crystal  space group  method  result  measured
Na₂WO₄ (sodium tungstate)  Fd3̄m, #227  PBE0  length of lattice vector a 9.143 angstrom  a = 9.13 Å (spinel, 298 K)
NbBr₅ (niobium pentabromide)  P1̄, #2  HSE06+D3  length of lattice vector a 6.413 angstrom; lattice parameter b 7.006 angstrom; unit cell dimension c 9.537 angstrom; angle between the b and c axes 108.85 degrees; unit-cell angle β 90.96 degrees; γ 116.05 degrees  -
In3 Lu5  P6₃/mcm, #193  DFT-LDA  length of lattice vector a 8.645 angstrom; unit cell dimension c 6.141 angstrom  -
alpha-VIr  Cmmm, #65  SCAN  length of lattice vector a 5.702 angstrom; lattice parameter b 6.685 angstrom; unit cell dimension c 2.799 angstrom  a = 5.791, b = 6.756, c = 2.796 Å (diffraction, on the paper's own axes)
wulfenite (PbMoO4)  I41/a  AM05  length of lattice vector a 5.452 angstrom; unit cell dimension c 12.100 angstrom  a = 5.432 Å (tetragonal)
NaCl-type thorium mononitride  -  AM05  length of lattice vector a 5.123 angstrom  a = 5.16 Å (NaCl type)
Cl2 Nb1 S2  C2/m, #12  PBE+D3  length of lattice vector a 6.219 angstrom; lattice parameter b 11.087 angstrom; unit cell dimension c 6.627 angstrom; unit-cell angle β 110.89 degrees  a = 6.278, b = 11.091, c = 6.693 Å (crystal structure determination, on the paper's own axes)
B12 Ga3 I1 K3 S12 Sm1  P6₃22, #182  AM05  length of lattice vector a 13.010 angstrom; unit cell dimension c 9.225 angstrom  a = 12.921, c = 9.318 Å (293 K, diffraction)
FeCr2O4  Fd-3m  PBE0  length of lattice vector a 8.368 angstrom  a = 8.37 Å (H1_1 (spinel type), diffraction)
α-lithium orthoborate  -  DFT (PBEsol)  length of lattice vector a 3.243 angstrom; lattice parameter b 9.157 angstrom; unit cell dimension c 8.281 angstrom; unit-cell angle β 100.97 degrees  -
Rh2 Sn1 V1  I4/mmm, #139  r²SCANh  length of lattice vector a 4.174 angstrom; unit cell dimension c 6.982 angstrom  a = 4.062, c = 7.291 Å (tetragonally distorted Heusler)
CsYHgSe3  Cmcm  LAK  length of lattice vector a 4.350 angstrom; lattice parameter b 16.193 angstrom; unit cell dimension c 11.286 angstrom  a = 4.223, b = 15.839, c = 10.997 Å (153 K, diffraction, on the paper's own axes)